* ScGeSbTe4 (R3m), +1.5% biaxial strain in the (0001) plane: r2SCAN+rVV10 strain energy 3.160 meV atom⁻¹, average in-plane stress (tensile positive) 1.116 GPa
* K₂Ag₂ThS₄ (C2/m, #12), -0.8% uniaxial strain along [100]: hybrid DFT (HSE06) distance from Ag to its farthest first-shell neighbor 2.909 Å, mean lateral strain ε_lat 0.169 %
* BSiAsN₄ (R3, #146): r2SCAN+rVV10 me* 0.60 m_0
* YTaO₄ (C2/m, #12): PET-OMat-S+D3(BJ) (machine-learned potential) compression modulus 152 GPa
* Ge₃N₂O₃ (Cmcm, #63): hybrid DFT (HSE06) computed energy band gap 3.4 eV
* InNbCu₄ (F4̄3m, #216): DFT-PBEsol ΔHf 0.1 eV atom⁻¹
* H₂InCl₅ (P1, #1): PBEsol+D3(BJ) ΔHf -0.9 eV atom⁻¹
* RbOsF6 (R-3m): DFT (r2SCAN) net magnetization 0.4 Bohr magnetons per atom
* Mg4HgZnTe6 (P3m1), on the lattice of Cd4HgZnTe6: SevenNet-l3i5 (machine-learned potential) (remark: without LO-TO splitting) highest optical phonon frequency at Γ 215 cm-1
* YTaGa (P4/nmm, #129): hybrid DFT (HSE06) average DOS within approximately ±0.2 eV of the Fermi level 0.367 states/eV per atom
* Sc4PSe3 (Pm-3m), -1% biaxial strain in the (111) plane: WC (remark: doubtful) average DOS within approximately ±0.2 eV of the Fermi level 0.462 states/eV per atom
* half-Heusler TaPtGa, -1% uniaxial strain along [110]: DFT-PBEsol volume per atom 18 Å³/atom
* cubic SrFeO₃: r2SCAN+SOC average DOS within approximately ±0.2 eV of the Fermi level 0.167 states/eV per atom, largest local spin magnetic moment μ_spin 3.327 μB, maximum absolute local orbital moment 0.016 μB; vs observed: ordered moment = 2.96 μB (cubic perovskite, single crystal, for Fe, 2 K, single-crystal neutron diffraction)
* Ca₂Bi₃ (Immm, #71): DFT (r2SCAN) average DOS within approximately ±0.2 eV of the Fermi level 0.422 states/eV per atom, G_Hill 15.06 GPa, Hill-averaged Young's modulus 40.26 GPa, VRH Poisson's ratio 0.336, polycrystalline P-wave velocity 2.901 km s⁻¹, transverse elastic wave velocity in the polycrystal 1.441 km s⁻¹
* TiO₂-II (Pbcn, #60), +1.2% uniaxial strain along [010]: DFT (r2SCAN) a 4.524 Å, b-axis lattice constant 5.580 Å, length of lattice vector c 4.883 Å, crystallographic density Dx 4.304 g/cm³, mean nearest-neighbor separation 1.868 Å, min. Ti–1NN distance 1.868 Å; vs observed: TiO2 (Pbcn): a = 4.531, b = 5.501, c = 4.906 Å (powder, on the paper's own axes); unstrained TiO2 (srilankite, Pbcn): density = 4.37 g/cm³
* HgSc₂Se₂Te₂ (C2, #5): DFT (r2SCAN) me* 0.42 m_0